DFT results

orthorhombic Os<sub>2</sub>FeZrB<sub>2</sub> (space group Cmmm, No. 65) was studied in DFT-HSE06 (remark: doubtful: it includes the strain energy of another functional's geometry), where its enthalpy of formation equals -0.42 eV per atom. monoclinic GeS<sub>2</sub> (space group P2<sub>1</sub>/c, No. 14) was studied in r2SCAN+D3(BJ), where its V/N equals 24.3 Å³/atom. Experiment gives GeS2 (I-42d) a volume of 22.88 Å³/atom (diffraction). Within r2SCAN+SOC, a neutral vacant Ti site (Va<sub>Ti</sub>) (site 3 of 3) in rhombohedral Ta<sub>3</sub>Ti<sub>5</sub>C<sub>4</sub> (space group R3m, No. 160) (24-atom cell) (remark: doubtful: the average over energy may be far from the value at the Fermi level itself, and can even change the other way) is found to have a mean density of states in a window of roughly ±0.4 eV centred on E<sub>F</sub> of 0.562 states/eV per atom. Within BEEF-vdW, Cl substituting for Se (site 4 of 5) in Ga7AlTe3Se5 (space group P3m1) (6.67% Cl) (remark: doubtful) is found to have a net μ<sub>spin</sub> per cell of 0.362 μ_B and a largest local magnetic moment (spin contribution) of 0.029 μ_B. triclinic Bi<sub>3</sub>SbSe<sub>8</sub> (space group P1, No. 1) was studied in DFT (LDA) (remark: doubtful: it includes the strain energy of another functional's geometry), where its mixing energy relative to SbSe<sub>2</sub> and BiSe<sub>2</sub> in the C2/m structure equals 0.656 meV/atom. Within DFT-HSE06, hexagonal InHf<sub>4</sub>MgN<sub>2</sub> (space group P-6m2, No. 187) is found to have a computed band gap E<sub>g</sub> of 0.00 eV. KHO (space group P21/c) was studied in DFT-HSE06, where its computed lowest direct bandgap equals 5.451 eV. Within r2SCAN+D3(BJ), Sb3AsS6 (space group P21/m) is found to have an a-axis length of 11.38 Å, a b of 3.758 Å and a lattice parameter c of 11.79 Å. orthorhombic Al<sub>2</sub>Se<sub>3</sub> (space group Cmc2<sub>1</sub>, No. 36) was studied in optB88-vdW, where its V/N equals 23.4 Å³/atom. When Al2Se3 (Cc) is measured, the volume is 24.63 Å³/atom (diffraction). orthorhombic CsIO<sub>3</sub>(110) (space group Pmn2<sub>1</sub>, No. 31) (15.0 Å film) was studied in DFT-HSE06, where its average distance from each atom to its closest neighbor equals 2.070 Å, its slab thickness between the outermost nuclei equals 15.04 Å and its smallest interatomic separation equals 1.785 Å. Within r2SCAN+D3(BJ)-ATM, orthorhombic Mo<sub>3</sub>Nb<sub>2</sub>Ti(010) (space group Cmm2, No. 35) (6.8 Å film) is found to have an E<sub>surf</sub> of 2.90 J/m2. monoclinic In<sub>2</sub>Mg (space group Cm, No. 8) was studied in PET-OMAD-S (machine-learned potential), where its enthalpy of formation equals -0.05 eV per atom. Within DFT-PBEsol, AgHg3SbO6 (space group R-3c) is found to have a Hill shear modulus of 22.89 GPa, an isotropic Young's modulus in the Voigt–Reuss–Hill (VRH) scheme of 60.47 GPa, an elastic stiffness coefficient c<sub>11</sub> of 83.75 GPa, an elastic stiffness coefficient c<sub>12</sub> of 40.31 GPa, an elastic stiffness coefficient c<sub>13</sub> of 37.17 GPa and an elastic stiffness coefficient c<sub>33</sub> of 112.8 GPa. Within DFT-PBEsol, triclinic Cu<sub>4</sub>P<sub>4</sub>As<sub>3</sub>N<sub>5</sub> (space group P1, No. 1) is found to have an enthalpy of formation of 0.03 eV per atom. A slab cut parallel to the (111) plane of RhSr<sub>2</sub> (about 8 Å thick, with Ca for the outermost Sr) was studied in DFT-PBEsol, where its mean density of states in a window of roughly ±0.2 eV centred on E<sub>F</sub> equals 0.996 states/eV per atom. Within PET-OMat-S (machine-learned potential), monoclinic Al<sub>2</sub>InTiN<sub>4</sub> (space group Pm, No. 6) is found to have a V/N of 12.4 Å³/atom. Within DFT-PBEsol, Co at the Ni position (Co<sub>Ni</sub>) (site 1 of 2) in rhombohedral NiCsF<sub>3</sub> (space group R3m, No. 160) (1 in 6) is found to have a computed HOMO-LUMO gap of 0.316 eV. trigonal PdRh<sub>2</sub>Mg<sub>6</sub> (space group P-3m1, No. 164) was studied in PET-OMAD-S (machine-learned potential), where its elastic stiffness coefficient c<sub>44</sub> equals 28.49 GPa, its isotropic Poisson ratio (VRH) equals 0.306, its polycrystalline longitudinal sound velocity equals 4.924 km s⁻¹, its transverse acoustic velocity v<sub>T</sub> in polycrystalline form equals 2.604 km s⁻¹ and its elastic Debye temperature θ<sub>D</sub> equals 339.5 K. Within DFT-HSE06, a neutral vacant B site (Va<sub>B</sub>) (site 2 of 2) in monoclinic InB<sub>4</sub>Sb<sub>5</sub> (space group Cm, No. 8) (30-atom cell) is found to have a mean density of states in a window of roughly ±0.4 eV centred on E<sub>F</sub> of 0.173 states/eV per atom. A neutral native Pt interstitial (Pt<sub>i</sub>) in trigonal Al<sub>6</sub>CuPt<sub>3</sub> (space group P3m1, No. 156) (40-atom cell) was studied in DFT-r2SCAN, where its largest host-atom relaxation distance equals 2.926 Å. Within DFT (LDA), monoclinic Al<sub>4</sub>Ga<sub>2</sub>P<sub>5</sub>Se (space group Cm, No. 8) (far pair) is found to have a computed largest eigenvalue gap in the neighborhood of the Fermi level of 1.237 eV and a computed HOMO-LUMO gap of 0.000 eV. Within DFT (LDA), Y2VIrRh2 (space group C2/m) (remark: doubtful: it includes the strain energy of another functional's geometry) is found to have a mixing energy relative to Y<sub>2</sub>VIr<sub>3</sub> and Y<sub>2</sub>VRh<sub>3</sub> in the R-3m structure of -5.295 meV/atom. Within DFT-PBEsol, a neutral selenium vacancy in ordered CdS$_{0.25}$Se$_{0.25}$Te$_{0.5}$ (space group P$\bar{4}$m2) (relative to the pure elements, supercell of 32 atoms) is found to have an E<sub>f</sub> of 2.57 eV. cubic PdK<sub>2</sub>H<sub>6</sub> (space group Fm-3m, No. 225) was studied in WC, where its enthalpy of formation equals -0.28 eV per atom. orthorhombic In<sub>2</sub>AuPd<sub>8</sub>(001) (space group Immm, No. 71) (18.0 Å film) was studied in DFT-HSE06 (remark: doubtful: it includes the strain energy of another functional's geometry), where its E<sub>surf</sub> equals 1.42 J/m2. monoclinic Ga<sub>5</sub>InAl<sub>2</sub>As<sub>7</sub>Sb (space group Pm, No. 6) was studied in DFT-PBEsol, where its mixing energy relative to In<sub>3</sub>Ga<sub>5</sub>As<sub>7</sub>Sb and Al<sub>3</sub>Ga<sub>5</sub>As<sub>7</sub>Sb in the Pm structure equals 4.074 meV/atom. The (101) surface of Fe5AlSi4 (space group P4/mmm) (5.4 Å film) was studied in DFT-PBEsol, where its mean density of states in a window of roughly ±0.2 eV centred on E<sub>F</sub> equals 0.736 states/eV per atom, its electron spin polarization in an energy window around E<sub>F</sub> equals -29.40 % and its largest local magnetic moment (spin contribution) equals 2.218 μ_B. Within DFT-PBEsol, Rh at the Ir position (Rh<sub>Ir</sub>) in cubic Pt<sub>3</sub>Ir (space group Pm-3m, No. 221) (1 in 8) is found to have a ΔE<sub>sub</sub> of -0.40 eV. rhombohedral GaHgSbTe(11-20) (space group R3m, No. 160) (6.6 Å film) was studied in DFT-HSE06, where its computed band gap E<sub>g</sub> equals 0.91 eV. hexagonal Pd<sub>3</sub>V (space group P6<sub>3</sub>/mmc, No. 194) was studied in WC, where its net spin moment equals 0.27 μB per atom. monoclinic PbIn<sub>19</sub>Ag<sub>4</sub> (space group Cm, No. 8) was studied in DFT (LDA), where its mean density of states in a window of roughly ±0.4 eV centred on E<sub>F</sub> equals 0.433 states/eV per atom. Within DFT-HSE06, MgPb7SeS7 (space group Cm) is found to have a computed band gap E<sub>g</sub> of 1.19 eV.